First-principles data

crystal	symmetry	case	theory	remark	result	experiment
Al1 B1 N2	Cm, #8	-1% biaxial strain in the (001) plane	PBE	without LO-TO splitting	highest phonon wavenumber at q = 0 (without LO–TO splitting) 1130 cm⁻¹	-
Bi2 La1 Li1	P4/nmm, #129	-0.75% uniaxial strain along [110]	PW91	doubtful	DOS within ~0.2 eV of E_F 0.237 states/eV per atom	-
Al1 La1 O3	Imma, #74	-3% biaxial strain in the (001) plane	HSE06@PBE	-	calculated minimum direct band gap 5.319 eV	unstrained Al1 La1 O3 (perovskite, R-3c): band gap 5.6 eV
HfTiO4	Cm	+2% biaxial strain in the (010) plane	PBE	doubtful	electron band mass 3.82 m_0	-
Ag1 Co2 Cu1	R3m, #160	+1% biaxial strain in the (0001) plane	PBEsol	-	DOS within ~0.2 eV of E_F 0.608 states/eV per atom; mean magnitude of the group velocity on the Fermi surface 4.597 10⁵ m/s; near-E_F spin polarization -48.80 %; maximum site-projected spin moment 1.677 Bohr magnetons; strain energy E_s 2.741 meV/atom; mean in-plane stress σ_∥ (positive = tensile) 3.489 GPa	-
Hf2 O8 Si1 Sn1	Immm, #71	-	PBE	-	V/N 11.4 Å3/atom	-
Al2 As1 Ga1 Sb2	Imm2, #44	at 4.5 GPa	PBEsol	-	lattice constant a 4.150 Å; b-axis lattice constant 12.44 Å; length of lattice vector c 5.853 Å; volumetric mass density 4.860 g/cm^3; ⟨d_NN⟩ 2.476 Å; shortest center-to-vertex distance in the As coordination polyhedron 2.411 Å	-
Ag1 N1 O2	Imm2, #44	-	r2SCAN+D4	-	V/N 12.9 Å3/atom	volume 14.10 Å³/atom (diffraction)
Mo2 S3 Se5 W2	P3m1, #156	-	HSE06@PBE	-	calculated minimum direct band gap 1.640 eV	-
NbMoS4	-	sheet	r²SCAN	-	work function φ 6.17 eV	-
smithsonite (ZnCO₃)	-	at 20 GPa	PBE	-	V/N 8.6 Å3/atom	ZnCO3 (R-3c) at ambient pressure: volume 9.39 Å³/atom (diffraction)
Cl6 Ge1 Na2 Sn1	P4/mmm, #123	at 8 GPa	PBEsol	-	lattice constant a 4.968 Å; length of lattice vector c 9.905 Å; volumetric mass density 3.057 g/cm^3; ⟨d_NN⟩ 2.614 Å; avg. NN distance at the Na site (12 neighbors) 3.520 Å	-
Sc2GaAlO6	R3	-	r2SCANh	-	calculated minimum direct band gap 6.046 eV	-
wurtzite GaAs	P6₃mc, #186	-	GFN1-xTB (tight binding)	-	frequency of the lowest Γ-point optical mode (negative values denote imaginary frequencies) 46.99 cm⁻¹	-
Bi1 O3 Tl1	Pm3̄m, #221	-	r²SCAN	-	V/N 15.5 Å3/atom	-
IrSb3	Im-3	-1.6% uniaxial strain along [111]	PBEsol	without LO-TO splitting	highest phonon wavenumber at q = 0 (without LO–TO splitting) 217 cm⁻¹	-
Ba1 Bi2 Pd2	P4/mmm, #123	-	vdW-DF-cx	-	DOS within ~0.2 eV of E_F 0.448 states/eV per atom	-
carrollite (CuCo₂S₄)	-	at 10 GPa	CHGNet 0.3.0 (machine-learned potential)	-	frequency of the lowest Γ-point optical mode (negative values denote imaginary frequencies) 93.42 cm⁻¹	-
Li3Ag3H5Br	P3m1	-	PBEsol	-	formation energy from the elements -0.11 eV per atom	-
Cu3 Nb1 O2 S2	Cmm2, #35	-	r²SCAN	-	V/N 18.9 Å3/atom	-
Ge3 S5 Sn2	C2/m, #12	-	PBEsol	-	avg. NN distance at the S site (6 neighbors) 2.757 Å	-
Ba2 O6 Ti1 Zr1	P4/mmm, #123	+3% uniaxial strain along [110]	PBEsol	-	calculated minimum direct band gap 2.316 eV	-
Cu5 La2 Ni5	Amm2, #38	-1.5% biaxial strain in the (001) plane	optB88-vdW	-	DOS within ~0.4 eV of E_F 0.535 states/eV per atom	-
Al1 P1	R3̄m, #166	on the lattice of GaP	PET-OMat-S+D3(BJ) (machine-learned potential)	-	bulk modulus 86 GPa	unstrained Al1 P1 (F-43m): bulk modulus 95 GPa
Ge2 N8 Si3 Sn1	Pm, #6	+1.2% biaxial strain in the (001) plane	PBE0@PBE	-	calculated band gap 4.59 eV	-
O4 Ti1 V1	I4̄m2, #119	at 4 GPa	PBE	-	DOS within ~0.2 eV of E_F 0.508 states/eV per atom; near-E_F spin polarization 96.04 %; maximum site-projected spin moment 1.096 Bohr magnetons	-
O5 Sn1 W1	I4mm, #107	-	PBEsol	-	formation energy from the elements -1.74 eV per atom	-
Au1 Pd1 Sn8	C222, #21	+1% biaxial strain in the (001) plane	PBEsol	-	distance from Pd to its farthest first-shell neighbor 2.802 Å; lattice strain perpendicular to the (001) planes -0.877 %	-
rocksalt SrTe	Fm3̄m, #225	+3% biaxial strain in the (001) plane, other dimensions held	PBEsol	doubtful	electron band mass 0.36 m_0	-
greenockite (CdS)	-	-	r2SCAN+SOC	-	Hill-averaged shear modulus G_H 16.96 GPa; VRH Young's modulus 46.52 GPa; C11 84.43 GPa; C12 51.92 GPa; C13 44.70 GPa; C33 92.93 GPa	shear modulus 15 GPa, Young's modulus 42 GPa, C11 83.1 GPa (wurtzite), C12 58.1 GPa (hexagonal, single crystal), C13 46.3 GPa (wurtzite), C33 93.8 GPa
In8 S1 Se6 W1	P3m1, #156	at 0.5 GPa	r2SCAN+rVV10	-	calculated band gap 0.00 eV	-
SrHfS3	P3m1	-	PET-MAD-S 1.6 (machine-learned potential)	-	C11 71.74 GPa; C12 85.25 GPa; C13 56.65 GPa; C33 76.81 GPa; C44 41.18 GPa	-